DFT results

- Na5Nd4Si4O16F in I-4: r2SCAN (remark: without LO-TO splitting) top zone-centre optical mode 960 1/cm
- V2WO6 in P42/mnm: PBEsol+U (remark: without LO-TO splitting) top zone-centre optical mode 830 1/cm
- Cu3Sn in P63/mmc: r2SCAN (remark: without LO-TO splitting) top zone-centre optical mode 221 1/cm
- Ca11Si4O18S in I4/mmm: r2SCAN (remark: has imaginary modes; without LO-TO splitting) top zone-centre optical mode 969 1/cm
- K6MnTe4 in P63mc: r²SCAN+rVV10 (remark: without LO-TO splitting) top zone-centre optical mode 182 1/cm
- NaVO2F2 in P21: r2SCAN (remark: without LO-TO splitting) top zone-centre optical mode 1074 1/cm
- Ag2Mg3F8 in C2/m: r2SCAN (remark: without LO-TO splitting) top zone-centre optical mode 492 1/cm
- Cd5(PO4)3Cl in P63/m: r2SCAN (remark: has imaginary modes; without LO-TO splitting) top zone-centre optical mode 1128 1/cm
- InPTe4 in P-42c: r²SCAN+rVV10 (remark: has imaginary modes; without LO-TO splitting) top zone-centre optical mode 344 1/cm
- alpha-NaVO3: r2SCAN (remark: without LO-TO splitting) top zone-centre optical mode 993 1/cm
- LaBiCu2O2Te2 in P4mm: r2SCAN (remark: without LO-TO splitting) top zone-centre optical mode 396 1/cm
- Sr2MoO5 in P1: r2SCAN (remark: without LO-TO splitting) top zone-centre optical mode 883 1/cm
- Y3IrO7 in Cmcm: r2SCAN (remark: without LO-TO splitting) top zone-centre optical mode 745 1/cm
- PtAlCrO6 in P42nm: r2SCAN (remark: without LO-TO splitting) top zone-centre optical mode 777 1/cm
- CuAl2CrTi2S8 in Cm: r2SCAN (remark: without LO-TO splitting) top zone-centre optical mode 440 1/cm
- Cs3AuSi4 in Pmmn: r2SCAN (remark: without LO-TO splitting) top zone-centre optical mode 468 1/cm
- Ba3ZnTe2O9 in P-3m1: r2SCAN (remark: has imaginary modes; without LO-TO splitting) top zone-centre optical mode 660 1/cm
- Sr3PtO6 in R-3: r2SCAN (remark: without LO-TO splitting) top zone-centre optical mode 649 1/cm
- Ca2CuFeO3S in P4/nmm: r2SCAN (remark: without LO-TO splitting) top zone-centre optical mode 672 1/cm
- Zn4CoO5 in P3m1: r²SCAN+U (remark: without LO-TO splitting) top zone-centre optical mode 567 1/cm
- Ca2VO4 in P21/c: r²SCAN+U (remark: has imaginary modes; without LO-TO splitting) top zone-centre optical mode 825 1/cm
- Sr2RhTaO6 in Fm-3m: r2SCAN (remark: has imaginary modes; without LO-TO splitting) top zone-centre optical mode 874 1/cm
- LaFeO3 perovskite in Pnma: r²SCAN+U (remark: without LO-TO splitting) top zone-centre optical mode 666 1/cm [expt.: highest zone-centre phonon 641.9 cm⁻¹ (powder, 80 K, Raman)]
- AgMg2AlS4 in I-42m: r2SCAN (remark: without LO-TO splitting) top zone-centre optical mode 436 1/cm
- RbEr2Cu3S5 in Cmcm: r2SCAN (remark: without LO-TO splitting) top zone-centre optical mode 349 1/cm
- BaScSe2F in P4/mmm: r2SCAN (remark: without LO-TO splitting) top zone-centre optical mode 357 1/cm
- CuMn5O12 in C2/m: r²SCAN+U+rVV10 (remark: has imaginary modes; without LO-TO splitting) top zone-centre optical mode 639 1/cm
- ZnGeO3 in C2/c: r2SCAN (remark: without LO-TO splitting) top zone-centre optical mode 828 1/cm
- Mg2SnNb2O8 in C2/c: r2SCAN (remark: has imaginary modes; without LO-TO splitting) top zone-centre optical mode 793 1/cm
- Sr2LaIrO6 in P21/c: r2SCAN (remark: has imaginary modes; without LO-TO splitting) top zone-centre optical mode 721 1/cm
- Ga4As3N in P-43m: r2SCAN (remark: without LO-TO splitting) top zone-centre optical mode 442 1/cm
- Cd2SeS in I-42d: r²SCAN+rVV10 (remark: without LO-TO splitting) top zone-centre optical mode 282 1/cm